Within r²SCAN+rVV10, AgAlCl5 (I-4) is found to have a magnetic moment per atom of 0.00 μ_B/atom.
Within r²SCAN+rVV10, RbB2F7 (P21) is found to have a static relative permittivity of 4.1.
tetragonal SrMgSnS4 (I-4, #82) was studied in r2SCAN meta-GGA, where its electron DOS mass equals 0.56 m0, its electron effective mass in the lightest direction equals 0.59 m0, its heaviest principal electron mass equals 0.59 m0, its energy separation to the next conduction band at the CBM equals 1.35 eV, its DOS effective mass md* for holes equals 1.25 m0 and its smallest principal effective mass of holes equals 1.02 m0.
Within r2SCAN meta-GGA, trigonal LiAlMo2O8 (lithium aluminum molybdate) (P-3m1, #164) (remark: without LO-TO splitting) is found to have a maximum zone-center phonon frequency (no LO-TO splitting) of 1004 cm-1.
hexagonal K2HfO3 (P63/mcm, #193) was studied in HSE06 hybrid DFT, where its calculated minimum vertical gap between the valence and conduction bands equals 4.79 eV.
Within r2SCAN meta-GGA, cristobalite-type boron arsenate (I-4, #82) (remark: without LO-TO splitting) is found to have a maximum zone-center phonon frequency (no LO-TO splitting) of 980 cm-1.
Within r2SCAN meta-GGA, rhombohedral TiRuRhIn (R-3m, #166) is found to have a volume of 15.4 Å3/atom.
caesium silver indium chloride double perovskite was studied in r²SCAN+rVV10, where its mh* along the heaviest direction equals 0.83 m0, its energy separation between the highest and second-highest valence bands at the VBM k-point equals 0.00 eV, its minimum energy separation to the next conduction band for states near the CBM equals 4.02 eV and its closest approach in energy of the top valence band to the next lower band around the VBM equals 0.00 eV.
rhombohedral KLaTi2O6 (R3, #146) was studied in r2SCAN meta-GGA, where its volume equals 12.0 Å3/atom.
orthorhombic K3AuSn4 (Pmmn, #59) was studied in HSE06 hybrid DFT, where its calculated minimum vertical gap between the valence and conduction bands equals 0.89 eV.
Measurements on BaCu2S2 (Pnma) find a volume of 19.51 Å³/atom (diffraction). trigonal BaCu2S2 (P-3m1, #164) was studied in a learned potential, at 300 K with vibrations, on a structure that the potential relaxed and DFT didn't, where its V(300 K) from an ML potential including phonons equals 20.49 Å3/atom.
Within r²SCAN+rVV10, monoclinic CsBi2ClF6 (C2/m, #12) (remark: without LO-TO splitting) is found to have a maximum zone-center phonon frequency (no LO-TO splitting) of 491 cm-1.